{"compound": "delta-TaNO", "system": "-4.5% biaxial strain in the (001) plane", "method": "PET-MAD-S 1.6+D3(BJ) (machine-learned potential)", "remark": "without LO-TO splitting", "highest zone-center phonon frequency [cm-1]": 811, "experimental value": "unstrained TaNO (P21/c): highest zone-centre phonon 835 cm⁻¹ (powder, Raman at ambient conditions)"}
{"compound": "orthorhombic Au2CdGeSe2Te2", "space_group": "Fmm2, no. 42", "system": "on the lattice of Ag2CdGeSe2Te2", "method": "DFT (PBEsol)", "remark": "without LO-TO splitting", "highest zone-center phonon frequency [cm-1]": 220}
{"compound": "tetragonal Na2GeN2", "space_group": "I4/mmm, no. 139", "system": "+1.5% biaxial strain in the (100) plane, other dimensions held", "method": "HSEsol", "remark": "without LO-TO splitting", "highest zone-center phonon frequency [cm-1]": 995}
{"compound": "orthorhombic SiTe2", "space_group": "Ibam, no. 72", "system": "-1.5% biaxial strain in the (001) plane", "method": "rVV10", "remark": "without LO-TO splitting", "highest zone-center phonon frequency [cm-1]": 379}
{"compound": "half-Heusler TiPtGe", "space_group": "F-43m, no. 216", "method": "r2SCAN meta-GGA", "remark": "without LO-TO splitting", "highest zone-center phonon frequency [cm-1]": 249}
{"compound": "Sc2InN3", "space_group": "Immm", "system": "-0.8% biaxial strain in the (010) plane", "method": "r2SCAN meta-GGA", "remark": "without LO-TO splitting", "highest zone-center phonon frequency [cm-1]": 577}
{"compound": "Cd4Cu4As3P", "space_group": "I4mm", "method": "DFT (PBEsol)", "remark": "without LO-TO splitting", "highest zone-center phonon frequency [cm-1]": 282}
{"compound": "Ba4Hf3O10", "space_group": "I4/mmm", "system": "+1.5% shear strain between [100] and [001]", "method": "HSE06 hybrid DFT", "remark": "without LO-TO splitting", "highest zone-center phonon frequency [cm-1]": 713}